## AlB2-type vanadium diboride
rev-vdW-DF2 results
bulk modulus B0: 288 GPa
observed: bulk modulus 286 GPa

## delafossite cuprous chromite
HSE06, Reuss's bound, as under hydrostatic pressure results
bulk modulus B0: 162 GPa
observed: bulk modulus 156 GPa (3-layer polytype, powder, synchrotron XRD in diamond anvil cell)

## rock-salt TiN (space group Fm-3m)
HSEsol results
bulk modulus B0: 331 GPa
observed: bulk modulus 288 GPa (rock salt (B1))

## barite (barium sulfate)
DFT (PBE) results
bulk modulus B0: 50 GPa
observed: bulk modulus 55 GPa (barite, 298 K, adiabatic, Voigt-Reuss-Hill average)

## NaCl-type strontium telluride
BLYP results
bulk modulus B0: 29 GPa
observed: bulk modulus 40 GPa

## hexagonal V₆BaO₁₁ (space group P6₃/mmc, #194)
DFT-LDA results
bulk modulus B0: 231 GPa

## cubic trichromium silicide (space group Pm3̄n, #223)
DFT (PBE) results
bulk modulus B0: 247 GPa

## YAG (YAG) (space group Ia3̄d, #230)
r2SCAN+D3 results
bulk modulus B0: 191 GPa
observed: bulk modulus 185 GPa (single crystal, 295 K, from measured single-crystal elastic constants)